Calculated properties

## CrCl3 in R-3, on the lattice of CrBr3
HSE06 results
theoretical band-gap energy: 3.6 eV
experiment: unstrained CrCl3 (monoclinic layered, C2/m): optical gap = 3.1 eV (optical transmission)

## intermetallic FeSn2 in Fmmm
rSCAN results
magnetic moment per atom: 0.0 μB/atom

## FeCoPtNi in Pmmm, +2.4% biaxial strain in the (010) plane, other dimensions held
PBEsol results
⟨d_NN⟩: 2.573 Å
distance from cobalt to the closest atom in its first coordination shell: 2.573 Å
maximum distance from Co to its first-shell neighbors: 2.632 Å

## intermetallic AgIn in P4/mmm, input structure in space group P4/mmm
optB88-vdW results
atomic volume: 22 Å³ per atom

## gold carbide (Au2C) in P42/mnm
r2SCAN results
remark: doubtful: it includes the strain energy of another functional's geometry
formation enthalpy: 1.4 eV atom⁻¹

## molybdenum vanadium sulfide (Mo3VS8) in Imm2
PBE+D3(BJ) results
maximum distance from S to its first-shell neighbors: 2.398 Å

## potassium cobalt oxide (K6Co2O5) in P42/mnm
PBE+U results
magnetic moment per atom: 0.0 μB/atom

## lutetium cobalt boride (LuCo3B2) in P6/mmm
LDA results
remark: doubtful: it includes the strain energy of another functional's geometry
formation enthalpy: -0.6 eV atom⁻¹